| crystal | symmetry | case | experimental value | method | remark | result |
|---|---|---|---|---|---|---|
| Y4ZrSi | P-1 | - | - | DFT-r2SCAN | - | magnetic moment 0.00 μB per atom |
| PtCd4 | R-3m | no spin | - | DFT-r2SCAN | - | theoretical band gap 0.00 eV |
| Fe2Al5Ge3 | P3m1 | - | - | DFT-r2SCAN | - | formation energy -0.12 eV per atom |
| Ta2MnB4 | Immm | - | - | DFT-r2SCAN | - | density 10.92 g/cm³; energy above competing phases 130 meV/atom; cohesive energy 6.82 eV/atom; states at Fermi level 0.23 per eV per atom |
| AlTaWO7 | Pnna | - | - | r²SCAN+rVV10 | - | volume 10.6 Å³ per atom |
| cubic LaAlO3 | - | - | - | DFT-r2SCAN | - | shear modulus 144 GPa; Young's modulus 352 GPa |
| Lu2CdS4 | I-42d | - | Lu2CdS4 (spinel, Fd-3m): density 5.85 g/cm³ | DFT-r2SCAN | - | density 6.08 g/cm³; energy above competing phases 75 meV/atom; cohesive energy 4.92 eV/atom |
| BaV2O2F8 | P-1 | - | - | DFT-HSE06 | - | theoretical least direct gap 5.65 eV; density 2.25 g/cm³; energy above competing phases -39 meV/atom |
| NiTh5N4 | R3m | - | - | DFT-r2SCAN | - | formation energy -1.34 eV per atom |
| Re3OsN | P-6m2 | - | - | DFT-r2SCAN | - | bulk modulus 417 GPa |
| V3In2Sn5 | Pmc21 | no spin | - | DFT-r2SCAN | - | formation energy 0.02 eV per atom |
| Ca3MoO5 | P-1 | - | - | DFT-r2SCAN | - | theoretical least direct gap 0.40 eV |
| BaMn4O12 | Im-3m | - | - | DFT-r2SCAN | - | largest atomic moment 2.11 μB; magnetisation 0.00 T; size of the spin polarisation at Fermi level 100 %; lead of parallel spins over the best other order -104 meV per magnetic atom |
| La2AlWN5 | P4/nmm | - | - | DFT-r2SCAN | - | density 6.96 g/cm³; energy above competing phases 309 meV/atom; cohesive energy 5.97 eV/atom |
| HgTa4O11 | Ima2 | - | - | HSEsol | - | magnetic moment 0.00 μB per atom |
| Co4CuC4 | P-3m1 | - | - | DFT-r2SCAN | the magnetic order is undecided | magnetic moment 0.78 μB per atom |
| LiZnIn3Bi4 | P3m1 | - | - | r²SCAN+rVV10 | - | formation energy -0.03 eV per atom |
| Mo5B3 | I4/mcm | (102) facet | - | DFT-r2SCAN | - | surface energy 3.09 J/m² |
| Fe3Pd | Pm-3n | - | Fe3Pd (Pm-3m): volume 13.91 Å³/atom (diffraction) | DFT-r2SCAN | - | volume 13.1 Å³ per atom |
| Tl4HgPdSe4 | I-4 | - | - | r²SCAN+rVV10 | - | formation energy -0.32 eV per atom |
| Ba5CAs2 | I41/a | - | - | DFT-r2SCAN | the magnetic order is undecided | largest atomic moment 0.03 μB; magnetisation 0.01 T; size of the spin polarisation at Fermi level 84 % |
| tetragonal PbTiO3 | - | - | formation enthalpy -1198.7 kJ/mol (macedonite, 298.15 K) | r²SCANh | - | formation energy -2.55 eV per atom |
| MgVO2 | P2/c | - | - | DFT-r2SCAN | - | volume 9.5 Å³ per atom |
| Ge3N4 | Cm | - | - | DFT-HSE06 | - | theoretical band gap 1.49 eV |